Simulation summary

We ran SCAN on Ag₅In₃O₄ (space group Cmmm, #65) and found that its mean density of states in a window of roughly ±0.4 eV centred on EF is 0.165 states/eV per atom.
When rutile tin(IV) oxide is calculated with DFT (LDA), the cell volume per atom is 12 Å³/atom. In experiments on it, the volume is 11.92 Å³/atom (diffraction).